DFT results

Calculations on BaInP in I4_1md (pressurized to 4.5 GPa) with optB86b-vdW yield an atomic volume of 27.2 Å³ per atom.
Calculations on CoAuC2 in Amm2 with GGA-PBE yield an atomic volume of 13.7 Å³ per atom.
Calculations on GaScBN3 in P3m1 with GGA-PBE yield an atomic volume of 10.7 Å³ per atom.
With LDA, we obtain for rock-salt HfN an atomic volume of 11.2 Å³ per atom. When it is measured, the volume is 11.53 Å³/atom (diffraction).
With GGA-PBE, we obtain for ScSr2TaO6 in Pmm2 an atomic volume of 13.6 Å³ per atom.
Calculations on RuIr in P-6m2 (ε_biax = -2.4% in the (0001) plane) with GGA-PBEsol yield an atomic volume of 13.2 Å³ per atom.
With LDA, we obtain for BaCuRuAs2 in I-4m2 an atomic volume of 20.2 Å³ per atom.
Calculations on thortveitite (Sc2Si2O7) with GGA-PBE yield an atomic volume of 11.8 Å³ per atom. Experiment gives it a volume of 11.47 Å³/atom (diffraction).